Simulation summary

| formula | symmetry | system | method | result | measured |
|---|---|---|---|---|---|
| rhombohedral aluminum carbide | - | at a pressure of 5 GPa | PET-OMAD-S (machine-learned potential) | shear modulus (Hill average) 108.4 GPa; Young's modulus (Hill average) 270.6 GPa; elastic constant C11 333.5 GPa; elastic constant C12 152.2 GPa; elastic constant C13 63.88 GPa; elastic constant C33 386.2 GPa | - |
| B1 potassium fluoride | - | - | DFT-PBE | shear modulus (Hill average) 16.75 GPa; Young's modulus (Hill average) 42.25 GPa; elastic constant C11 60.48 GPa; elastic constant C12 14.06 GPa; elastic constant C44 13.43 GPa | shear modulus 16.4 GPa, Young's modulus 42.58 GPa (NaCl structure, polycrystal, 298 K, Voigt-Reuss-Hill average of single-crystal constants, from single-crystal elastic constants), C11 65.6 GPa (NaCl type, single crystal, 298 K), C12 14.9 GPa (rock salt, single crystal), C44 12.5 GPa (cubic, single crystal, 298 K) |
| spinel-type lithium molybdate | - | - | PET-OMAD-S (machine-learned potential) | shear modulus (Hill average) 44.21 GPa; Young's modulus (Hill average) 112.0 GPa; elastic constant C11 119.2 GPa; elastic constant C12 60.53 GPa; elastic constant C44 58.18 GPa; Poisson's ratio (Hill average) 0.267 | - |
| CsCl-type TiRu | - | at a pressure of 9 GPa | PET-OMAD-S (machine-learned potential) | shear modulus (Hill average) 117.2 GPa; Young's modulus (Hill average) 303.2 GPa; elastic constant C11 453.2 GPa; elastic constant C12 140.7 GPa; elastic constant C44 96.52 GPa; Poisson's ratio (Hill average) 0.294 | - |
| W₂GeSi | P-6m2, #187 | - | PET-MAD-S 1.6 (machine-learned potential) | shear modulus (Hill average) 142.3 GPa; Young's modulus (Hill average) 350.6 GPa; elastic constant C11 323.6 GPa; elastic constant C12 131.2 GPa; elastic constant C13 152.7 GPa; elastic constant C33 478.5 GPa | - |
| diamond cubic Si | Fd-3m | at 4 GPa | DFT-PBE | shear modulus (Hill average) 64.04 GPa; Young's modulus (Hill average) 159.8 GPa; elastic constant C11 170.0 GPa; elastic constant C12 73.50 GPa; elastic constant C44 77.39 GPa | Si (Fd-3m) at ambient pressure: shear modulus 64.1 GPa, C11 165.6 GPa (298 K); Si (cubic, Fd-3m) at ambient pressure: C12 64 GPa (single crystal, 298 K, adiabatic); Si (diamond, Fd-3m) at ambient pressure: Young's modulus 169 GPa (298 K, in the (111) plane), C44 79.6 GPa (single crystal, pure) |
| lithium indium gallium telluride (Li₂InGaTe₄) | I-4, #82 | - | PET-OMAD-S (machine-learned potential) | shear modulus (Hill average) 11.76 GPa; Young's modulus (Hill average) 30.80 GPa; highest zone-centre vibration of the computed cell 337.9 cm⁻¹; energy of mixing from LiGaTe2 and LiInTe2 in the I-42d structure 1.194 meV/atom; Poisson's ratio (Hill average) 0.309; longitudinal speed of sound in a polycrystal 2.988 km/s | - |
| CaCl₂ (calcium chloride) | Fm-3m, #225 | - | DFT-PBEsol | shear modulus (Hill average) 15.10 GPa; Young's modulus (Hill average) 40.68 GPa; elastic constant C11 95.81 GPa; elastic constant C12 18.44 GPa; elastic constant C44 7.06 GPa | - |
| intermetallic Ir₃Ni | P-6m2, #187 | - | PET-OMAD-S (machine-learned potential) | shear modulus (Hill average) 153.0 GPa; Young's modulus (Hill average) 397.6 GPa; elastic constant C11 614.4 GPa; elastic constant C12 195.1 GPa; elastic constant C13 210.4 GPa; elastic constant C33 520.3 GPa | - |
| Ga₄AsN₃ | P-43m, #215 | - | DFT-PBEsol | shear modulus (Hill average) 72.55 GPa; Young's modulus (Hill average) 184.8 GPa; highest zone-centre vibration of the computed cell 518.1 cm⁻¹; energy of mixing from GaAs and GaN in the F-43m structure 290.8 meV/atom; Poisson's ratio (Hill average) 0.274; Vickers hardness (empirical estimate) 10.96 GPa | - |
| magnesium calcium oxide (MgCaO₂) | R-3m, #166 | - | DFT-PBEsol | shear modulus (Hill average) 86.54 GPa; Young's modulus (Hill average) 213.0 GPa; elastic constant C11 241.4 GPa; elastic constant C12 81.11 GPa; elastic constant C13 67.31 GPa | - |
| LiIrIn2 | Fm-3m | - | PET-OMAD-S (machine-learned potential) | shear modulus (Hill average) 37.87 GPa; Young's modulus (Hill average) 101.9 GPa; elastic constant C11 129.1 GPa; elastic constant C12 100.1 GPa; elastic constant C44 70.37 GPa; Poisson's ratio (Hill average) 0.345 | - |